TiGeSi (F222, no. 22), -1.5% uniaxial strain along [001] by DFT (PBE) → electronic DOS in a window of about ±0.2 eV centered on the Fermi energy 0.355 states/eV per atom, uniaxial stress σ (positive in tension) -5.187 GPa
Al5NiCo4 (P4/m, no. 83) by TPSS → electronic DOS in a window of about ±0.2 eV centered on the Fermi energy 0.456 states/eV per atom, spin polarization P close to the Fermi level 46.95 %, maximum spin magnetic moment on a single atom 0.382 μ_B
ordered Hf0.5Ti0.5Si2 (Amm2, no. 38) by DFT (PBE) → electronic DOS in a window of about ±0.2 eV centered on the Fermi energy 0.229 states/eV per atom
T′-praseodymium cuprate (I4/mmm, no. 139), +1% biaxial strain in the (001) plane by DFT (r2SCAN) → electronic DOS in a window of about ±0.2 eV centered on the Fermi energy 0.471 states/eV per atom, spin polarization P close to the Fermi level 81.73 %, maximum spin magnetic moment on a single atom 1.714 μ_B [expt.: unstrained Pr2CuO4 (I4/mmm): ordered moment = 0.4 μB (for Cu, at a low temperature, by neutron scattering)]
SbNbS4 (P-6m2, no. 187), +2% biaxial strain in the (0001) plane, other dimensions held by PBE+D3(BJ) → electronic DOS in a window of about ±0.2 eV centered on the Fermi energy 0.712 states/eV per atom
Ta3NbC4 (P-6m2) by DFT (PBE) (remark: doubtful) → electronic DOS in a window of about ±0.2 eV centered on the Fermi energy 0.454 states/eV per atom
W2ZrS6 (P-3m1, no. 164) by PBE+rVV10L → electronic DOS in a window of about ±0.2 eV centered on the Fermi energy 0.329 states/eV per atom
RuCoAl2 (Fm-3m), -2.4% uniaxial strain along [111] by DFT (PBEsol) → electronic DOS in a window of about ±0.2 eV centered on the Fermi energy 0.508 states/eV per atom, average vF 4.683 10⁵ m/s, ΔE vs. the undeformed cell 7.914 meV atom⁻¹, uniaxial stress σ (positive in tension) -8.804 GPa
TaZrCSi (R3m, no. 160) by DFT (PBE) → electronic DOS in a window of about ±0.2 eV centered on the Fermi energy 0.639 states/eV per atom, average vF 4.073 10⁵ m/s
HfTa2ZrSi4 (Pmm2), -2% biaxial strain in the (001) plane by DFT (PBE) → electronic DOS in a window of about ±0.2 eV centered on the Fermi energy 0.610 states/eV per atom, average of the two in-plane principal stresses (tension taken as positive) -1.738 GPa
Pt3Zn3In2 (Pmm2) by DFT (PBE) → electronic DOS in a window of about ±0.2 eV centered on the Fermi energy 0.334 states/eV per atom
PdFe2 (I4/mmm, no. 139) by SCAN → electronic DOS in a window of about ±0.2 eV centered on the Fermi energy 0.830 states/eV per atom, average vF 3.525 10⁵ m/s, spin polarization P close to the Fermi level -66.13 %, maximum spin magnetic moment on a single atom 3.017 μ_B
CdFeO2 (P4/mmm) by r2SCAN+rVV10 → electronic DOS in a window of about ±0.2 eV centered on the Fermi energy 0.338 states/eV per atom, average vF 3.630 10⁵ m/s, spin polarization P close to the Fermi level -62.90 %, maximum spin magnetic moment on a single atom 3.506 μ_B
PbSi4C3Ge2 (P3m1, no. 156) by DFT (PBE) (remark: doubtful) → electronic DOS in a window of about ±0.2 eV centered on the Fermi energy 0.210 states/eV per atom
FeRuBi2O6 (Pmm2, no. 25), +1% biaxial strain in the (100) plane by rev-vdW-DF2 (remark: doubtful) → electronic DOS in a window of about ±0.2 eV centered on the Fermi energy 0.389 states/eV per atom, spin polarization P close to the Fermi level -60.34 %, maximum spin magnetic moment on a single atom 3.502 μ_B, ΔE vs. the undeformed cell 0.690 meV atom⁻¹, average of the two in-plane principal stresses (tension taken as positive) 0.998 GPa
PbSi3C2Ge2 (Cmm2, no. 35), -3% uniaxial strain along [001], other dimensions held by LAK → electronic DOS in a window of about ±0.2 eV centered on the Fermi energy 0.242 states/eV per atom
tetracobalt nitride (Co4N) (P-43m, no. 215) by DFT (PBE) (remark: doubtful) → electronic DOS in a window of about ±0.2 eV centered on the Fermi energy 1.174 states/eV per atom
WTa3N4 (Imm2, no. 44), -2% biaxial strain in the (010) plane by DFT (r2SCAN) → electronic DOS in a window of about ±0.2 eV centered on the Fermi energy 0.277 states/eV per atom, ΔE vs. the undeformed cell 22.32 meV atom⁻¹, average of the two in-plane principal stresses (tension taken as positive) -17.16 GPa
VTiTa2C4 (P2/m, no. 10), -2% biaxial strain in the (010) plane by rev-vdW-DF2 → electronic DOS in a window of about ±0.2 eV centered on the Fermi energy 0.403 states/eV per atom
Sn2NiCu3Ag2 (Pm, no. 6), -1.5% biaxial strain in the (100) plane by WC → electronic DOS in a window of about ±0.2 eV centered on the Fermi energy 0.369 states/eV per atom
SnNiSb2 (R3m, no. 160) by WC → electronic DOS in a window of about ±0.2 eV centered on the Fermi energy 0.615 states/eV per atom, average vF 5.791 10⁵ m/s
GePbCSn (P-4m2, no. 115), -0.8% biaxial strain in the (001) plane by PBE+D3(BJ) (remark: doubtful) → electronic DOS in a window of about ±0.2 eV centered on the Fermi energy 0.217 states/eV per atom, ΔE vs. the undeformed cell 0.795 meV atom⁻¹
SiGe2C (P-4m2, no. 115) by DFT (PBE) → electronic DOS in a window of about ±0.2 eV centered on the Fermi energy 0.052 states/eV per atom
Cu3Ni2 (C2/m, no. 12), -2% biaxial strain in the (001) plane by revPBE (remark: doubtful) → electronic DOS in a window of about ±0.2 eV centered on the Fermi energy 0.748 states/eV per atom
Si5CGe4 (R3m, no. 160), +3% biaxial strain in the (0001) plane, other dimensions held by GFN1-xTB (tight binding) → electronic DOS in a window of about ±0.2 eV centered on the Fermi energy 0.056 states/eV per atom, ΔE vs. the undeformed cell 25.59 meV atom⁻¹, average of the two in-plane principal stresses (tension taken as positive) 6.043 GPa
W2NbZrN4 (Pmm2, no. 25), -1.5% biaxial strain in the (001) plane by DFT (r2SCAN) → electronic DOS in a window of about ±0.2 eV centered on the Fermi energy 0.234 states/eV per atom, average of the two in-plane principal stresses (tension taken as positive) -10.57 GPa
NbWSe4, isolated sheet by GFN1-xTB (tight binding) (remark: doubtful: it relaxed to a cell whose proportions differ from the given one's by over 8%) → electronic DOS in a window of about ±0.2 eV centered on the Fermi energy 0.303 states/eV per atom
WTi3Si4 (Pmm2), -1.5% uniaxial strain along [001] by SCAN (remark: doubtful: the average over energy may be far from the value at the Fermi level itself, and can even change the other way) → electronic DOS in a window of about ±0.2 eV centered on the Fermi energy 0.433 states/eV per atom
CuBiO2 (R-3m) by DFT (PBEsol) (remark: doubtful) → electronic DOS in a window of about ±0.2 eV centered on the Fermi energy 0.139 states/eV per atom
Ga4NP2As (R3m, no. 160) by DFT-LDA → electronic DOS in a window of about ±0.2 eV centered on the Fermi energy 0.066 states/eV per atom
GaBNSb (R3m, no. 160) by DFT-LDA → electronic DOS in a window of about ±0.2 eV centered on the Fermi energy 0.121 states/eV per atom
NbZrSrBaO6 (F-43m, no. 216) by SCAN → electronic DOS in a window of about ±0.2 eV centered on the Fermi energy 0.210 states/eV per atom